With vdW-DF-cx, we obtain for Ti3InN (space group Pm-3m) (+0.75% uniaxial strain along [110]) a wavenumber of the lowest-lying optical phonon at the Brillouin zone centre (negative if imaginary) of 150.8 cm-1. With DFT-PBE, we obtain for hexagonal Co2NiAl (space group No. 187) a calculated bandgap energy of 0.00 eV. With DFT (r2SCAN), we obtain for InTiO3 (space group Pm-3m) a Poisson's ratio (Voigt–Reuss–Hill average) of 0.325, a longitudinal wave velocity of the polycrystalline aggregate of 7.057 km/s, a S-wave velocity of the polycrystalline material of 3.593 km/s and an elastic-constant Debye temperature T_D of 528.1 K. With DFT (LDA), we obtain for Mo2Nb3N5 (space group R-3m) a calculated bandgap energy of 0.00 eV. Calculations on NbPt3 (space group Pm-3m) with DFT (LDA) yield a wavenumber of the lowest-lying optical phonon at the Brillouin zone centre (negative if imaginary) of 109.2 cm-1. With GFN1-xTB (tight binding), we obtain for cubic AlAs a volume per atom of 21.7 Å3/atom. Experimentally, AlAs (F-43m) has a volume of 22.67 Å³/atom (diffraction). With LAK, we obtain for tetragonal CaCdO2 (space group No. 123) a wavenumber of the lowest-lying optical phonon at the Brillouin zone centre (negative if imaginary) of 143.4 cm-1. Calculations on orthorhombic TaFe (space group No. 65) with DFT-PBEsol yield an electronic density of states near the Fermi level (within about 0.4 eV) of 0.889 states/eV per atom and a largest single-site spin moment (m_max) of 1.617 Bohr magnetons.